{"formula": "B2H6", "sg": "C2/m", "xc": "HSE06 hybrid DFT", "calculated E_g^dir [eV]": 6.50}
{"formula": "AlCrSbO6", "sg": "C2/m", "xc": "r2SCAN+U", "remark": "the magnetic order is undecided", "largest local moment [μ_B]": 2.00, "J_s [T]": 0.26, "Fermi-level spin polarization magnitude [%]": 100, "energy by which FM order is favored over the best competing order [meV per magnetic atom]": 0.0}
{"formula": "Sc2MgZn2", "sg": "P4/mbm", "xc": "DFT (PBE)", "average volume per atom [Å^3/atom]": 19.9}
{"formula": "NaSr2Zn2N3", "sg": "I4/mmm", "xc": "r2SCAN meta-GGA", "mass density [g/cm^3]": 4.80, "ΔE vs. competing phases [meV/atom]": 329, "atomization energy per atom [eV atom⁻¹]": 2.91, "density of states at the Fermi level [per eV per atom]": 0.18}
{"formula": "Gd2CO", "sg": "R-3m", "xc": "r2SCAN meta-GGA", "mass density [g/cm^3]": 8.89, "atomization energy per atom [eV atom⁻¹]": 6.43, "density of states at the Fermi level [per eV per atom]": 0.07}
{"formula": "Tm2RhSn2", "sg": "C2/m", "xc": "DFT (PBE)", "mass density [g/cm^3]": 9.55, "density of states at the Fermi level [per eV per atom]": 0.51}
{"formula": "Ca2PH", "sg": "R-3m", "xc": "DFT (PBE)", "mass density [g/cm^3]": 2.10, "atomization energy per atom [eV atom⁻¹]": 3.22}
{"formula": "BC2N", "sg": "Pmm2", "xc": "r2SCANh", "calculated band-gap energy [eV]": 2.70, "experiment": "BC2N (phase not stated): band gap 2.0 eV"}
{"formula": "Fe3HfN4", "sg": "R3m", "xc": "r2SCAN meta-GGA", "average volume per atom [Å^3/atom]": 11.4}
{"formula": "Rb4Au3I7", "sg": "R3m", "xc": "DFT (PBE)", "average volume per atom [Å^3/atom]": 70.9}
{"formula": "LiMg5Co2O8", "sg": "Immm", "xc": "r2SCAN+U", "average volume per atom [Å^3/atom]": 9.2}
{"formula": "CdGa4Sb4Te", "sg": "Imm2", "xc": "r2SCAN meta-GGA", "average volume per atom [Å^3/atom]": 30.0}
{"formula": "NaWMoO6", "sg": "P4mm", "xc": "r2SCAN meta-GGA", "average volume per atom [Å^3/atom]": 12.5}
{"formula": "Y3Ni3AsP2", "sg": "P-62m", "xc": "DFT (PBE)", "mass density [g/cm^3]": 6.34, "ΔE vs. competing phases [meV/atom]": 158, "atomization energy per atom [eV atom⁻¹]": 5.12, "density of states at the Fermi level [per eV per atom]": 0.25}
{"formula": "ε-Cu3Sn", "sg": "Pmmn", "xc": "r2SCAN meta-GGA", "bulk elastic modulus [GPa]": 124, "experiment": "bulk modulus 113.8 GPa (ultrasonic pulse-echo)"}
{"formula": "CsRuAs", "sg": "P4/nmm", "xc": "r2SCAN+rVV10", "mass density [g/cm^3]": 4.93, "atomization energy per atom [eV atom⁻¹]": 3.96}
{"formula": "P3O2I7", "sg": "Pm", "xc": "optB86b-vdW", "average volume per atom [Å^3/atom]": 37.0}
{"formula": "TiSiO4", "sg": "Cmcm", "xc": "r2SCAN meta-GGA", "average volume per atom [Å^3/atom]": 10.9}
{"formula": "PaSbTe", "sg": "P4/nmm", "case": "without spin polarization", "xc": "r2SCAN+rVV10", "formation energy [eV atom⁻¹]": -0.79}
{"formula": "Rb2NiMnBr6", "sg": "P4/mbm", "case": "transition: Néel", "xc": "r2SCAN+U+rVV10 fit to orders", "Néel temperature in the mean-field approximation from a fit to the energies of magnetic configurations [K]": 431, "Weiss constant from a fit to ordered spin states [K]": -221, "magnon bandwidth from energy mapping [meV]": 142, "magnon velocity from energy mapping [km s⁻¹]": 12.3}
{"formula": "cubic CsSrCl3", "xc": "HSE06 hybrid DFT", "calculated E_g^dir [eV]": 6.49, "mass density [g/cm^3]": 2.94, "ΔE vs. competing phases [meV/atom]": 14}
{"formula": "MnSO4", "sg": "I41/amd", "xc": "r2SCAN+U", "largest local moment [μ_B]": 4.41, "J_s [T]": 0.00, "energy by which FM order is favored over the best competing order [meV per magnetic atom]": -3, "experiment": "MnSO4 (orthorhombic, Cmcm): ordered moment 4.8 μB (for Mn, 4.2 K)"}
{"formula": "Ca3Ga2P4", "sg": "C2/c", "xc": "r2SCAN meta-GGA", "net magnetization [Bohr magnetons per atom]": 0.00}
{"formula": "TiSnO3", "sg": "R3m", "xc": "HSE06 hybrid DFT", "calculated E_g^dir [eV]": 2.77}